{"compound": "ZnAlAsS", "space_group": "R3m", "method": "r2SCAN", "formation energy [eV/atom]": -0.81}
{"compound": "SrScF5", "space_group": "P-1", "method": "PBEsol", "bulk modulus [GPa]": 49}
{"compound": "Cu3Au-type VIr₃", "method": "HSE06", "volume [Å³/atom]": 13.7, "measured": "volume = 13.85 Å³/atom (diffraction)"}
{"compound": "Li3PSe4", "space_group": "Pmn21", "system": "at 1.5 GPa", "method": "HSE06", "computed band gap [eV]": 2.93}
{"compound": "GaAl₂BAs₄", "space_group": "R3m", "method": "PBEsol", "remark": "doubtful: the gap is so narrow that the bands may be inverted", "hole mass (harmonic mean over directions) [m_e]": 0.144}
{"compound": "TiMnRhSn", "space_group": "F-43m", "method": "optB88-vdW", "volume [Å³/atom]": 14.9}
{"compound": "wurtzite cadmium sulfide", "space_group": "P6₃mc", "system": "+4.5% biaxial strain in the (0001) plane, other dimensions held", "method": "PBEsol+D3", "computed smallest direct gap [eV]": 1.048, "measured": "unstrained CdS (P63mc): band gap = 2.5 eV (298 K)"}
{"compound": "MgCd₂Zn₃O₆", "space_group": "P3m1", "method": "PBEsol", "lowest optical phonon at the zone centre (negative if imaginary) [cm⁻¹]": 30.32, "mean lattice thermal conductivity at 300 K [W/(m K)]": 9.815, "lattice thermal conductivity across the c axis at 300 K [W/(m K)]": 12.77, "mean lattice thermal conductivity at 300 K with a single isotope of each element [W/(m K)]": 10.32}
{"compound": "CsRb₂GaF₆", "space_group": "P-1", "method": "PBEsol", "volume [Å³/atom]": 19.2}
{"compound": "Ta₅V", "space_group": "P4/mmm", "method": "r2SCAN", "lattice constant a [Å]": 3.254, "lattice constant c [Å]": 9.804, "density [g/cm³]": 15.29, "mean distance to the nearest neighbour [Å]": 2.803, "shortest distance from Ta to its first shell of neighbours [Å]": 2.757, "longest distance from Ta to its first shell of neighbours [Å]": 3.383}
{"compound": "strontium orthogermanate", "space_group": "Ama2", "method": "PBEsol+D3(BJ)", "volume [Å³/atom]": 14.8}
{"compound": "ZrCo₂Zn", "space_group": "Fm-3m", "method": "r2SCAN", "lowest optical phonon at the zone centre (negative if imaginary) [cm⁻¹]": 203.8}
{"compound": "TlHCl₂", "space_group": "R-3m", "method": "r2SCAN", "remark": "without LO-TO splitting", "highest zone-center phonon [cm-1]": 751}
{"compound": "InMnP", "space_group": "P4/nmm", "system": "on the lattice of MgMnP", "method": "MACE-MPA-0 (machine-learned potential)", "lowest optical phonon at the zone centre (negative if imaginary) [cm⁻¹]": 97.14}
{"compound": "TiNi₂Pt₂", "space_group": "C2/m", "method": "PBEsol", "bulk modulus [GPa]": 238}
{"compound": "SrGaAlS4", "space_group": "P4/nbm", "method": "mBEEF", "formation energy [eV/atom]": -1.50}
{"compound": "SrSnS2", "space_group": "P4/mmm", "method": "HSEsol", "volume [Å³/atom]": 25.3}
{"compound": "Be₂CdSSe₂", "space_group": "Cmc2₁", "system": "on the lattice of Be2ZnSSe2", "method": "PBE0", "lowest optical phonon at the zone centre (negative if imaginary) [cm⁻¹]": 62.11}
{"compound": "NbTa₂W₃", "space_group": "P2/m", "method": "r2SCAN", "volume [Å³/atom]": 16.8}
{"compound": "Cs2NaIrF6", "space_group": "Fm-3m", "method": "LDA", "volume [Å³/atom]": 15.1}
{"compound": "Ga3AlN2P2", "space_group": "Cm", "system": "+1.5% uniaxial strain along [010]", "method": "PBEsol", "energy relative to the unstrained cell [meV/atom]": 1.949, "uniaxial stress, positive in tension [GPa]": 2.725}
{"compound": "Cs3TlF4", "space_group": "R3m", "system": "-1% biaxial strain in the (0001) plane", "method": "HSE06", "lattice constant a [Å]": 8.459, "lattice constant c [Å]": 10.51, "density [g/cm³]": 5.195, "mean distance to the nearest neighbour [Å]": 2.713, "shortest distance from Tl to its first shell of neighbours [Å]": 2.429, "longest distance from Tl to its first shell of neighbours [Å]": 2.429}
{"compound": "CsKPH", "space_group": "P3m1", "method": "MACE-MPA-0 (machine-learned potential)", "volume [Å³/atom]": 33.2}
{"compound": "Mg₃Rh₃In", "space_group": "R-3m", "method": "PBEsol", "elastic constant C33 [GPa]": 177.6, "elastic constant C44 [GPa]": 60.55, "Poisson's ratio (Hill average)": 0.269, "longitudinal speed of sound in a polycrystal [km/s]": 5.329, "transverse speed of sound in a polycrystal [km/s]": 2.995, "elastic Debye temperature [K]": 386.0}